Calculated properties

6H-SZn / DFT-PBE / calculated smallest direct gap 2.036 eV; vs measured: band gap 3.84 eV (6H)
CrNW in P4/nmm / MACE-MPA-0 (machine-learned potential) (remark: without LO-TO splitting) / top optical phonon 456 cm-1
N₂Pb₂Zn in I4/mmm, 10 GPa / DFT (LDA) / volume 15 Å³/atom
PbSi₆Sn in R3m / MACE-MPA-0 (machine-learned potential) / shear modulus (Hill average) 23.54 GPa / Young's modulus (Hill average) 62.52 GPa / elastic constant C11 99.48 GPa / elastic constant C12 53.79 GPa / elastic constant C13 36.82 GPa / elastic constant C33 93.33 GPa
O₃Y₂ in Pbcn, fixed In₂O₃ cell / DFT-PBE / lowest optical phonon at the zone centre (negative if imaginary) 86.28 cm⁻¹ / mean electronic relative permittivity 4.354 / long-wavelength refractive index (mean over directions) 2.087; vs measured: unstrained O3Y2 (Ia-3): electronic permittivity 3.64, refractive index 1.892 (electronic long-wavelength limit, extrapolated from dispersion)
AgK₅Te₃ in P6̄2m, fixed K₅AgSe₃ cell / DFT-PBEsol (remark: without LO-TO splitting) / top optical phonon 208 cm-1
Al₃AsP₂ in P3m1, [0001] axis strained by +1%, remaining dimensions unchanged / DFT-PBE / energy relative to the unstrained cell 1.012 meV/atom / uniaxial stress, positive in tension 1.508 GPa
CaNi2Se4 in Fd-3m / DFT-r2SCAN / net moment 0.3 μB/atom
CsGeI2Br in C2 / SCAN (remark: doubtful: it includes the strain energy of another functional's geometry) / energy relative to the Pmmm order 7.992 meV/atom
K5NBr2 in P4/mmm, at 2 GPa / DFT-PBE / lattice constant a 4.634 Å / lattice constant c 11.36 Å / density 2.514 g/cm³ / mean distance to the nearest neighbour 3.040 Å / shortest distance from K to its first shell of neighbours 2.804 Å / longest distance from K to its first shell of neighbours 3.724 Å
Pb2ZrHfSe6 in Cm / DFT-PBEsol (remark: doubtful) / mean electron mass 0.55 m_e
Al₂Ge₃N₈Zn₃ in Cmm2 / DFT (LDA) / density of states within about 0.4 eV of the Fermi level 0.026 states/eV per atom
AlMo₄W₃ in P2, under +1.2% shear between [010] and [100] / r2SCAN+rVV10 / density of states within about 0.2 eV of the Fermi level 0.510 states/eV per atom
Cd8S2Se3Te3 in Pmm2 / DFT-PBE / energy of formation -0.4 eV/atom
CsCl-type RuSi, 3 GPa / DFT-PBE (remark: without LO-TO splitting) / top optical phonon 234 cm-1
Cl₄InLi, freestanding sheet / DFT-PBEsol / electron affinity 4.7 eV
ordered W₀.₅Mo₀.₅N in Cc, (001) biaxial strain, ε = -3% / MACE-MPA-0 (machine-learned potential) (remark: doubtful) / energy relative to the unstrained cell 59.30 meV/atom / mean in-plane stress, positive in tension -34.32 GPa
ordered In₀.₈Al₀.₂P in Imm2, (100) biaxial strain, ε = -0.8% / PET-OMat-S (machine-learned potential) / volume 25 Å³/atom
Zn2SiGeP4 in Pc / DFT (LDA) / energy of formation -0.3 eV/atom
AuPtTi₂ in P4/mmm / PET-OMat-S (machine-learned potential) / elastic constant C44 89.76 GPa / Poisson's ratio (Hill average) 0.318 / longitudinal speed of sound in a polycrystal 4.380 km/s / transverse speed of sound in a polycrystal 2.265 km/s / elastic Debye temperature 298.2 K
InP in P6̄m2 / PET-OMat-S (machine-learned potential) / bulk modulus 62 GPa; vs measured: InP (F-43m): bulk modulus 71 GPa (from measured elastic constants)
α-ClNZr / PBE+D3(BJ) / lowest optical phonon at the zone centre (negative if imaginary) 77.64 cm⁻¹ / mean electronic relative permittivity 5.476 / long-wavelength refractive index (mean over directions) 2.340; vs measured: ClNZr (R-3m): electronic permittivity 5 (in the basal plane, optical reflectivity)
CdCl2-type NiCl2 in R-3m, -1% biaxial strain in the (0001) plane / DFT (LDA) (remark: without LO-TO splitting) / top optical phonon 285 cm-1
H₂NNa in P4₂/ncm / HSEsol / calculated band gap 3.9 eV
ordered Sr₀.₅Ca₀.₅ZrO₃ in P4/mmm / DFT-PBE / lowest optical phonon at the zone centre (negative if imaginary) -194.7 cm⁻¹
m-HfO₂ / DFT-r2SCAN (remark: doubtful) / hole mass (harmonic mean over directions) 2.545 m_e
MoS₂, freestanding sheet, in-plane ε_xx = ε_yy = -0.8% / DFT-PBE / lowest optical phonon at the zone centre (negative if imaginary) 280.3 cm⁻¹
Ba₂O₆SnTi in P4/mmm, 12 GPa / DFT-PBE (remark: doubtful) / mean electron mass 0.66 m_e
ordered Mg₂Zr₀.₅Ti₀.₅O₄ in C2/m / DFT-PBEsol / volume 11 Å³/atom
F₆NbZr in Fm3̄m, (111)-plane biaxial strain: +1%, cell clamped out of plane / SevenNet-l3i5 (machine-learned potential) / energy relative to the unstrained cell 2.088 meV/atom / mean in-plane stress, positive in tension 1.748 GPa
GeBi2Se2Te2 in Imm2 / SevenNet-l3i5 (machine-learned potential) (remark: without LO-TO splitting) / top optical phonon 165 cm-1
K₃S₄Sb in I4̄3m / AM05 / hole mass (harmonic mean over directions) 1.587 m_e